Computed values

Calculations on ilmenite-type TlSbO3 (space group R-3) with r²SCAN+rVV10 yield a largest principal effective mass of holes of 0.99 m_0, an energy separation between the highest and second-highest valence bands at the VBM k-point of 1.81 eV, a smallest splitting between the lowest and next conduction bands near the conduction band minimum of 1.48 eV, a minimum energy spacing between the highest and second-highest valence bands near the band edge of 1.67 eV and an average in-plane mh* of 0.99 m_0. Calculations on α-HfNBr with a calculation of effective masses (r²SCAN on HSE06+D3's structure, without spin-orbit coupling) yield a largest principal effective mass of holes of 35.22 m_0, an energy separation between the highest and second-highest valence bands at the VBM k-point of 0.64 eV, a smallest splitting between the lowest and next conduction bands near the conduction band minimum of 1.01 eV and a minimum energy spacing between the highest and second-highest valence bands near the band edge of 0.60 eV. With r²SCAN+rVV10, we obtain for defect chalcopyrite ZnGa2Te4 (space group I-4) a largest principal effective mass of holes of 0.54 m_0, an energy separation between the highest and second-highest valence bands at the VBM k-point of 0.00 eV, a smallest splitting between the lowest and next conduction bands near the conduction band minimum of 0.06 eV, a minimum energy spacing between the highest and second-highest valence bands near the band edge of 0.00 eV and an n-type Fermi surface complexity factor Nv*K* of 1.0. Calculations on B2 Ge3 O6 (space group R-3c) with r²SCAN+rVV10 yield a largest principal effective mass of holes of 8.76 m_0, an energy separation between the highest and second-highest valence bands at the VBM k-point of 0.20 eV, a smallest splitting between the lowest and next conduction bands near the conduction band minimum of 0.00 eV, a minimum energy spacing between the highest and second-highest valence bands near the band edge of 0.00 eV, a splitting between the spin-up and spin-down conduction band minima of 0.00 eV and a splitting between the spin-up and spin-down valence band maxima of 0.00 eV. With r²SCAN+rVV10, we obtain for wolframite-type ScTaO4 a largest principal effective mass of holes of 6.674 m_0, an energy separation between the highest and second-highest valence bands at the VBM k-point of 0.24 eV and an n-type Fermi surface complexity factor Nv*K* of 3.6. With r2SCAN, we obtain for Bi2 O1 S2 (space group P4/nmm) a largest principal effective mass of holes of 15.52 m_0, an energy separation between the highest and second-highest valence bands at the VBM k-point of 0.14 eV, a smallest splitting between the lowest and next conduction bands near the conduction band minimum of 0.00 eV, a minimum energy spacing between the highest and second-highest valence bands near the band edge of 0.00 eV and a mean intralayer effective mass of holes with the r²SCAN functional of 0.16 m_0. With r²SCAN+rVV10, we obtain for cubic CsSnBr3 (space group Pm-3m) a largest principal effective mass of holes of 0.05 m_0, a smallest splitting between the lowest and next conduction bands near the conduction band minimum of 0.00 eV, a splitting between the spin-up and spin-down conduction band minima of 0.00 eV, a splitting between the spin-up and spin-down valence band maxima of 0.00 eV and a max(⟨me*⟩, ⟨mh*⟩) of 0.27 m_0. Calculations on O4 Sn1 Zr1 (space group P2/c) with r²SCAN+rVV10 yield a largest principal effective mass of holes of 3.87 m_0, an energy separation between the highest and second-highest valence bands at the VBM k-point of 0.22 eV, a smallest splitting between the lowest and next conduction bands near the conduction band minimum of 0.32 eV and a minimum energy spacing between the highest and second-highest valence bands near the band edge of 0.00 eV. Calculations on α-SnSe with r²SCAN+rVV10 yield a largest principal effective mass of holes of 0.93 m_0, an energy separation between the highest and second-highest valence bands at the VBM k-point of 0.51 eV, a smallest splitting between the lowest and next conduction bands near the conduction band minimum of 0.64 eV, a minimum energy spacing between the highest and second-highest valence bands near the band edge of 0.00 eV and a highest conduction- or valence-band effective mass m* in any direction of 0.93 m_0. Experiment gives it a hole mass of 0.35 m_e (photoemission). With r²SCAN+rVV10, we obtain for anti-CdCl2-type Cs2O (space group R-3m) a largest principal effective mass of holes of 3.004 m_0, an energy separation between the highest and second-highest valence bands at the VBM k-point of 0.26 eV and an average in-plane mh* of 3.00 m_0. Calculations on Bi1 Na5 O5 (space group C2/m) with r2SCAN yield a largest principal effective mass of holes of 18.86 m_0, an energy separation between the highest and second-highest valence bands at the VBM k-point of 0.11 eV, a smallest splitting between the lowest and next conduction bands near the conduction band minimum of 2.79 eV, a minimum energy spacing between the highest and second-highest valence bands near the band edge of 0.00 eV, a splitting between the spin-up and spin-down conduction band minima of 0.00 eV and a splitting between the spin-up and spin-down valence band maxima of 0.00 eV. With r2SCAN, we obtain for ordered BSe0.5S0.5 (space group R3m) a largest principal effective mass of holes of 2.06 m_0, a valence-band DOS effective mass of 1.19 m_0, an energy separation between the highest and second-highest valence bands at the VBM k-point of 0.79 eV, a minimum energy spacing between the highest and second-highest valence bands near the band edge of 0.69 eV and a limited density-of-states mass mde for electrons of 3.04 m_0.